DFT (r2SCAN) gives Ag2AuF6 (P4_2/m) a maximum magnetic moment on an individual atom of 0.46 μB, a μ_0M_s of 0.00 T and an energy of the lowest non-ferromagnetic order relative to the ferromagnetic state of -23 meV per magnetic atom. hybrid DFT (HSE06) gives YZrIrO6 (Pca2_1) a maximum magnetic moment on an individual atom of 0.67 μB, a μ_0M_s of 0.00 T and an energy of the lowest non-ferromagnetic order relative to the ferromagnetic state of -39 meV per magnetic atom. DFT (r2SCAN) predicts that BaCu2Si2O7 (Pnma) has a maximum magnetic moment on an individual atom of 0.65 μB, a μ_0M_s of 0.00 T and an energy of the lowest non-ferromagnetic order relative to the ferromagnetic state of -31 meV per magnetic atom. Experimentally, it has an ordered moment of 0.16 μB (for Cu, neutron diffraction). DFT (r2SCAN) gives Fe5Be19Al5B (R3m) a maximum magnetic moment on an individual atom of 1.83 μB, a μ_0M_s of 0.00 T, a magnitude of the spin polarization at the Fermi level of 0.00 % and an energy of the lowest non-ferromagnetic order relative to the ferromagnetic state of -73 meV per magnetic atom. r2SCAN+U gives Mo3O4 (I4_1/amd) (remark: the magnetic order is undecided) a maximum magnetic moment on an individual atom of 2.32 μB and a μ_0M_s of 0.00 T. r2SCAN+rVV10 gives NiV6Te6 (P-62m) a maximum magnetic moment on an individual atom of 2.41 μB, a μ_0M_s of 0.00 T and an energy of the lowest non-ferromagnetic order relative to the ferromagnetic state of -168 meV per magnetic atom. DFT (r2SCAN) gives iron diboride (R-3m) a maximum magnetic moment on an individual atom of 2.12 μB, a μ_0M_s of 0.00 T, a magnitude of the spin polarization at the Fermi level of 0.00 % and an energy of the lowest non-ferromagnetic order relative to the ferromagnetic state of -55 meV per magnetic atom. r2SCAN+rVV10 gives NiAs-type cobalt arsenide (remark: the magnetic order is undecided) a maximum magnetic moment on an individual atom of 0.45 μB, a μ_0M_s of 0.00 T, a magnitude of the spin polarization at the Fermi level of 0.00 % and an energy of the lowest non-ferromagnetic order relative to the ferromagnetic state of -3 meV per magnetic atom. DFT (r2SCAN) predicts that Lu2MoFe3 (P6_3/mmc) has a maximum magnetic moment on an individual atom of 2.49 μB, a μ_0M_s of 0.00 T, a magnitude of the spin polarization at the Fermi level of 0.00 % and an energy of the lowest non-ferromagnetic order relative to the ferromagnetic state of -88 meV per magnetic atom. r2SCAN+U gives BaMnTaO5 (C2/m) (remark: the magnetic order is undecided) a maximum magnetic moment on an individual atom of 4.26 μB, a μ_0M_s of 0.22 T and an energy of the lowest non-ferromagnetic order relative to the ferromagnetic state of -8 meV per magnetic atom. DFT (r2SCAN) predicts that Sc2Ge (Pnma) has a maximum magnetic moment on an individual atom of 0.51 μB, a μ_0M_s of 0.35 T, a magnitude of the spin polarization at the Fermi level of 2 % and an energy of the lowest non-ferromagnetic order relative to the ferromagnetic state of 33 meV per magnetic atom. DFT (r2SCAN) gives V3Fe3Sn4 (Cm) (remark: the magnetic order is undecided) a maximum magnetic moment on an individual atom of 2.75 μB, a μ_0M_s of 0.00 T, a magnitude of the spin polarization at the Fermi level of 0.00 % and an energy of the lowest non-ferromagnetic order relative to the ferromagnetic state of -30 meV per magnetic atom.